formula, symmetry, system, experimental value, theory, remark, result
SrV2O6 (strontium metavanadate), "P-31m, No. 162", -, SrV2O6 (Pnma): volume = 12.49 Å³/atom (diffraction), TM, -, V/N 13 Å³ per atom
Ge3Si5Sn8, "Pm, No. 6", -, -, r²SCAN, -, DOS near EF (about ±0.4 eV) 0.092 states/eV per atom
HfO2 (hafnium oxide), "Pa-3, No. 205", -, -, M06-SX, -, electron effective mass 0.63 m0
Al2MgO6Sn, "P-3m1, No. 164", at a pressure of 3 GPa, -, HSE06+D3, -, calculated smallest direct gap 1.672 eV; median energy of optical transitions 12.86 eV
Co5Si3U, "P4/mmm, No. 123", +1.5% (001) biaxial strain, -, r²SCAN, doubtful, net spin moment 0.5 Bohr magnetons per atom
BaFePtP2, F222, "-4.5% uniaxial strain along [110], other dimensions held", -, HSE06, -, net spin moment 0.0 Bohr magnetons per atom
MoRu12, "Im-3, No. 204", -0.75% (001) biaxial strain, -, PET-OMat-S (machine-learned potential), -, energy relative to the unstrained structure 2.358 meV per atom; half-trace of the in-plane stress tensor (compression negative) -3.573 GPa
H2Mn2O3, "P-3m1, No. 164", -, -, rev-vdW-DF2, not the ground state, volumetric mass density 3.926 g/cm³; mean nearest-neighbour (NN) spacing 1.501 Å; length of lattice vector a 3.236 Å; cell length c 7.458 Å; avg. NN distance at the Mn site (6 neighbors) 2.212 Å
Al7As6GaP2, "Pm, No. 6", -, -, GW (G₀W₀@r²SCAN), -, calculated band-gap energy 2.2 eV
GaSe (gallium selenide), "I4/mmm, No. 139", -, "GaSe (phase not stated): formation enthalpy = -145 kJ/mol (single crystal, 298.15 K, combustion and synthesis calorimetry)", r²SCAN-L, -, enthalpy of formation -0.4 eV atom⁻¹
AuMoPt, "Cmmm, No. 65", -, -, PET-OMat-S (machine-learned potential), -, enthalpy of formation 0.0 eV atom⁻¹
Cd2Hg3S2Te3, Imm2, -, -, r²SCAN, -, DOS near EF (about ±0.2 eV) 0.352 states/eV per atom
AsO2Sb2, "C2/m, No. 12", -, -, HSE06+D3(BJ), -, calculated smallest direct gap 0.784 eV
Cd2Pb2SSe3, "P3m1, No. 156", -, -, HSE06, -, calculated smallest direct gap 2.167 eV; harmonic mean of the directional hole effective masses 0.555 m0
LiYbSi, P-6m2, -, -, MACE-MPA-0 (machine-learned potential), -, lowest zone-center optical phonon frequency (negative if imaginary) 48.58 cm-1
wolframite-type nickel molybdate, -, -, -, SevenNet-l3i5 (machine-learned potential), -, V/N 11 Å³ per atom
TaMoN, P4/nmm, at 3 GPa, TaMoN (P4/nmm) at ambient pressure: volume = 12.34 Å³/atom (diffraction), PET-OMat-S (machine-learned potential), -, V/N 12 Å³ per atom
Mg2GaAl3O8, R3m, -, -, mBJ, -, electron effective mass 0.43 m0
Cr2GeN, "P63/mmc, No. 194", using the Ti2GeN cell parameters, -, HSE06, -, calculated band-gap energy 0.0 eV
HgPbSe, P3m1, -, -, PBEsol, -, enthalpy of formation -0.2 eV atom⁻¹
Sb2Se3 (antimony selenide), "P-3m1, No. 164", -, "Sb2Se3 (orthorhombic, Pnma): smallest direct gap = 1.17 eV (298 K)", HSE06+D3(BJ), -, calculated smallest direct gap 0.234 eV
PbSn2HgSe4, Imma, Imma order with 62% unlike pairs, -, PET-OMat-S (machine-learned potential), -, shear sound speed (polycrystalline) 1.438 km/s; elastic-constant Debye temperature TD 159.4 K
HfPPd, "P-62m, No. 189", -, -, PET-OMat-S (machine-learned potential), -, Voigt–Reuss–Hill shear modulus 57.59 GPa; Hill Young's modulus EH 154.2 GPa; elastic constant C11 224.2 GPa; elastic constant C12 115.1 GPa; elastic constant C13 138.4 GPa; elastic constant C33 205.7 GPa
O8PSc2V, "I-4m2, No. 119", -, "ScV0.5P0.5O4 (alloy, I41/amd): band gap = 3.46 eV (295 K, diffuse reflectance)", DD-r²SCANH, -, calculated smallest direct gap 5.350 eV
Cu2HgPbS2Se2, Fmm2, -, -, SevenNet-0 (machine-learned potential), -, enthalpy of formation -0.2 eV atom⁻¹
Pb6SSe4Te, "P3m1, No. 156", +1.2% (0001) biaxial strain, -, HSE06, -, strain perpendicular to the (0001) plane -1.213 %
Au3La2Pd2, "C2/m, No. 12", -0.75% (010) biaxial strain, -, r²SCAN, -, V/N 22 Å³ per atom
AlNiScZn, "F-43m, No. 216", -, -, HSE12, -, calculated band-gap energy 0.0 eV
L10 RhV, -, -, "a = 2.749, c = 3.595 Å (diffraction)", PBEsol, -, length of lattice vector a 2.701 Å; cell length c 3.617 Å; volumetric mass density 9.681 g/cm³; mean nearest-neighbour (NN) spacing 2.630 Å
scheelite lutetium orthovanadate, -, -, LuVO4 (I41/amd): band gap = 3.76 eV (optical absorption), HSE06, -, calculated band-gap energy 4.1 eV
MoPt8V, "P4/m, No. 83", -, -, HSEsol, -, V/N 14 Å³ per atom
Co3Ni2Pt, "P2/m, No. 10", -, -, EAM (force field), -, V/N 11 Å³ per atom